crystal & symmetry & theory & lattice constant a [Å] & b lattice parameter [Å] & length of lattice vector c [Å] & measured \\
\hline
Sm4GaSbS9 & Aea2 & BLYP & 13.980 & 14.508 & 14.793 & a = 13.64, b = 13.983, c = 14.166 Å (293 K, diffraction, on the paper's own axes) \\